Compound & Space group & System & Functional & Remark & Result & measured \\
\hline
Cd2Hg2SSe3 & P3m1 & - & DFT-PBEsol & - & elastic constant C44 12.33 GPa; Poisson's ratio (Hill average) 0.375; longitudinal speed of sound in a polycrystal 3.284 km/s; transverse speed of sound in a polycrystal 1.470 km/s; elastic Debye temperature 163.3 K & - \\
paramontroseite VO2(100) & - & film 4.6 angstroms in thickness & DFT-r2SCAN & - & mean distance to the nearest neighbour 1.783 Å; distance between the film's outermost nuclei 4.093 Å; shortest distance between two atoms 1.777 Å & - \\
RbPdF6(11-20) & R-3m, #166 & film 7.7 angstroms in thickness & DFT-HSE06 & - & work function 9.98 eV & - \\
D03 Cu3Al & - & copper-site vanadium (next to 4 Al and 4 Cu), site fraction 1/24 & r2SCAN+D3(BJ)-ATM & - & substitution energy 0.79 eV & - \\
CaPtSiGe2 & I4mm, #107 & calcium-site scandium (ScCa), site fraction 1/5 & v2-sregTM & - & density of states within about 0.4 eV of the Fermi level 0.312 states/eV per atom & - \\
chalcopyrite ZnSnAs2 & - & zinc-site magnesium (MgZn), site fraction 1/8 & DFT-r2SCAN & - & substitution energy -0.53 eV & - \\
Ba2PI(11-20) & R-3m, #166 & film 4.7 angstroms in thickness & MACE-MPA-0 (machine-learned potential) & - & surface energy 0.40 J/m² & - \\
Zr2ZnIn & I4/mmm & - & DFT-PBEsol & - & elastic constant C13 89.71 GPa; elastic constant C33 151.6 GPa; elastic constant C44 89.40 GPa; Poisson's ratio (Hill average) 0.319; longitudinal speed of sound in a polycrystal 4.651 km/s; transverse speed of sound in a polycrystal 2.399 km/s & - \\
AgGaTe2(010) & P2_1/c, #14 & film 4.1 angstroms in thickness & DFT-PBEsol & - & electron affinity 3.64 eV & - \\
LaRhGa & P-62m, #189 & - & DFT-PBEsol & - & lowest optical phonon at the zone centre (negative if imaginary) 70.94 cm⁻¹ & - \\
ordered Ge2.5Si4.5C & Pmm2, #25 & germanium-site arsenic (AsGe) (next to 1 C), site fraction 1/20 & DFT-PBEsol & - & density of states within about 0.4 eV of the Fermi level 0.101 states/eV per atom & - \\
HfN & P63/mmc & (10-10) surface, 8.1 Å film & DFT-PBEsol & - & work function 3.80 eV & HfN (Fm-3m): work function 3.7 eV \\
NbMo2Pt & Ama2 & - & DFT-PBEsol & - & density of states within about 0.2 eV of the Fermi level 1.194 states/eV per atom; shear modulus (Hill average) 97.01 GPa; Young's modulus (Hill average) 259.1 GPa; Poisson's ratio (Hill average) 0.335; longitudinal speed of sound in a polycrystal 5.567 km/s; transverse speed of sound in a polycrystal 2.772 km/s & - \\
SrIn2I4(100) & C2/m, #12 & film 6.1 angstroms in thickness & PBEsol+D3(BJ) & - & theoretical band gap 2.52 eV & - \\
NiO2 & P63mc & sheet, 4 layers & DFT (LDA) & - & ionization potential 8.16 eV & - \\
Sb4S2SeTe3 & P1 & Cl substituting for Se, 1 in 4 & HSE06+D3(BJ) & - & theoretical widest gap near the Fermi level 0.659 eV; theoretical gap between filled and empty levels 0.000 eV & - \\
Rh3Pt(0001) & P6_3/mmc, #194 & film 4.4 angstroms in thickness & TASK & doubtful & density of states within about 0.2 eV of the Fermi level 1.468 states/eV per atom & - \\
Mg6Ir4ZnCdSi4 & Cm, #8 & - & DFT-PBEsol & - & density of states within about 0.4 eV of the Fermi level 0.226 states/eV per atom; energy of mixing from Mg3Ir2ZnSi2 and Mg3Ir2CdSi2 in the P3m1 structure 2.999 meV/atom & - \\
Li2Ti6O13 & C2/m, #12 & titanium-site indium (InTi) (site 2 of 3), site fraction 1/12 & DFT-HSE06 & doubtful: the cell isn't fully relaxed & substitution energy 7.61 eV & - \\
KCuFCl2(100) & I4/mcm, #140 & film 10.5 angstroms in thickness & DFT-r2SCAN & - & work function 6.59 eV & - \\
AlSnS2 & R-3m, #166 & - & MACE-MPA-0 (machine-learned potential) & without LO-TO splitting & highest zone-center phonon frequency 391 cm⁻¹ & - \\
Fe2Te & P-3m1, #164 & - & r2SCAN+rVV10 & doubtful & lowest optical phonon at the zone centre (negative if imaginary) 61.16 cm⁻¹ & - \\
3R-InSe & - & 2D slab, 1L & PBEsol+D3(BJ) & - & electron affinity 4.43 eV & InSe (layered, R3m): electron affinity 4.45 eV (few layers) \\
Ba2SrIn & P4/mmm & - & DFT-r2SCAN & - & formation energy -0.30 eV per atom & - \\